Computed values

PBEsol predicts that La3Cu2Zn7 (C2/m) (remark: doubtful: it relaxed to a cell whose proportions differ from the given one's by over 8%; without LO-TO splitting) has a highest phonon wavenumber at q = 0 (without LO–TO splitting) of 222 cm^-1. PBEsol predicts that the (1 1 0) tetragonal Ba$_5$Mg surface (P4/mmm) (9.2 Å slab) has a work function φ of 2.4 eV. r2SCAN predicts that monoclinic NaTmS$_2$O$_8$ (P2$_1$/m) has a magnetic moment of 0.2 μB per atom. r2SCAN predicts that orthorhombic TaNb$_2$W$_5$ (Cmcm) has a calculated band gap of 0.0 eV. r2SCAN predicts that the (1 0 0) orthorhombic Zr$_2$Zn$_3$ surface (Fdd2) (9.3 Å slab) has an electronic density of states near the Fermi level (within about 0.2 eV) of 1.155 states/eV per atom. rVV10 predicts that Bi5SbS4Te5 (Cm) has a reciprocal of the direction-averaged inverse hole effective mass of 0.126 m₀. r2SCAN predicts that neutral Ru on the Zn site in tetragonal RuZnSn$_4$ (I4/mcm) (24 atoms/cell) has a mean outward relaxation of the nearest neighbours around the defect of -0.051 Å and a maximum displacement of a host atom from its unrelaxed position of 0.220 Å. rev-vdW-DF2 predicts that monoclinic ordered ZrTe0.25S0.25Se1.5 (No. 6) has a calculated band gap of 0.0 eV. PET-OMat-S (machine-learned potential) predicts that an Y dopant on a La site (YLa) in La3MnAlS7 (#173) (1 in 6) (remark: not the ground state) has an energy of substitution of 0.5 eV. LDA predicts that orthorhombic Co$_2$Te$_2$ClBr (Pmm2) (remark: doubtful: it includes the strain energy of another functional's geometry) has an E$_{form}$ of -0.5 eV atom⁻¹. mTASK predicts that a neutral O interstitial in Ta4VN5 (P-6m2) (40-atom cell) has an electronic density of states near the Fermi level (within about 0.4 eV) of 0.082 states/eV per atom. MACE-MPA-0 (machine-learned potential) predicts that tetragonal NiPtSi$_4$ (P4/mmm) has a mean atomic volume of 15 A^3/atom. r2SCAN gives Ti-site Mn (next to 4 Bi and 8 Ti) in tetragonal Ti$_7$Bi (I4/mmm) (1 of 28 replaced) an electronic density of states near the Fermi level (within about 0.4 eV) of 1.073 states/eV per atom, a spin polarisation in the vicinity of the Fermi level of -1.45 %, a net spin magnetic moment per cell of 8.889 μB and a largest atomic spin magnetic moment of 4.077 μB. N12-SX gives the (1 0 0) monoclinic Cs$_2$CdAsH surface (P2$_1$/m) (7.2 Å slab) an ionization energy of 2.3 eV. PBEsol+DMFT predicts that tetragonal YTi$_2$Al$_4$ (I4/mmm) has a largest screened d-shell local moment in the paramagnetic phase of 0.350 μB, a largest instantaneous d-shell magnetic moment of 1.681 μB and a quasiparticle mass renormalisation of 1.212. r2SCAN+rVV10 gives neutral Tc on the Cl site in trigonal CoTcCl$_6$ (P$\bar{3}$1m) (24 atoms/cell) a largest atomic spin magnetic moment of 2.559 μB. rev-vdW-DF2 gives triclinic MoOICl$_3$ (P1) (remark: doubtful) a reciprocal of the direction-averaged inverse hole effective mass of 1.972 m₀. r2SCAN predicts that rhombohedral Pb$_3$SnS$_3$Se (R3m) (remark: doubtful) has a reciprocal of the direction-averaged inverse hole effective mass of 0.113 m₀. PET-OMAD-S (machine-learned potential) gives tetragonal Pd$_4$P (I4$_1$/a) a mean atomic volume of 14 A^3/atom. r2SCAN predicts that the (1 1 0) tetragonal RuNi$_3$Al$_4$ surface (P4/mmm) (4.2 Å slab) has a work function φ of 4.8 eV. HSE06 predicts that tetragonal potassium manganese trichloride (KMnCl$_3$) (P4/mbm) (remark: not the ground state) has a largest atomic spin magnetic moment of 4.503 μB. Experiment gives KMnCl3 (orthorhombic, Pnma) an ordered moment of 3.78 μB (for Mn, 1.4 K). r2SCAN predicts that Mn2FeB2 (P4/mbm) has an electronic density of states near the Fermi level (within about 0.2 eV) of 0.494 states/eV per atom, a spin polarisation in the vicinity of the Fermi level of 40.84 % and a largest atomic spin magnetic moment of 2.452 μB. PBE0 predicts that Na2YTlBr6 (R3) has a calculated largest gap near E$_F$ of 5.764 eV and a calculated energy gap between occupied and unoccupied states of 5.764 eV. r2SCAN gives the (1 1 0) tetragonal Sr$_2$AgZn surface (P4/mmm) (10.9 Å slab) an electronic density of states near the Fermi level (within about 0.2 eV) of 0.811 states/eV per atom. LDA predicts that HgS (Cmc21) has a mean atomic volume of 25 A^3/atom. In experiments on HgS (F-43m), the volume is 25.05 Å³/atom (diffraction). r2SCAN predicts that N substituting for O (site 1 of 2) in MgMn2SnO6 (R3) (1 in 24) has a cell parameter a of 5.138 Å, a c of 13.94 Å, an average distance from the dopant site to its 4 nearest neighbors of 2.028 Å and a relative variation of the volume per atom of -0.698 %. PBEsol predicts that the (0 1 0) monoclinic ordered Ga$_{0.8}$Al$_{0.2}$As surface (Cm) (4.0 Å slab) has a specific surface energy of 0.6 J/m^2. PBEsol gives the (1 0 0) tetragonal Ta$_2$NbGa$_2$ surface (P4/mbm) (13.7 Å slab) a work function φ of 4.5 eV. PBEsol predicts that Se-site I (site 2 of 4) in monoclinic Pb$_7$Se$_4$Te$_3$ (Cm) (1 of 12 replaced) (remark: doubtful) has an energy of substitution of 0.3 eV. r2SCAN gives the (0 1 0) orthorhombic ordered Ge$_{2.5}$Si$_{1.5}$C surface (Imm2) (3.6 Å slab) a specific surface energy of 0.9 J/m^2. SevenNet-l3i5 (machine-learned potential) predicts that rhombohedral Ta$_2$Nb$_4$Al$_7$ (R$\bar{3}$m) has a Debye characteristic temperature from elastic data of 377.9 K. PBEsol gives Ni2AuAg3Pd6In3 (Cm) a calculated band gap of 0.0 eV.